tetragonal Zn5HfSc4 (P4/mmm, tetragonal) / DFT-r2SCAN / average volume per atom 18.3 Å^3/atom
orthorhombic MnN2H4SO4 (Pccn, orthorhombic) / DFT-r2SCAN / average volume per atom 9.5 Å^3/atom; vs experiment: volume 9.55 Å³/atom (293 K, diffraction)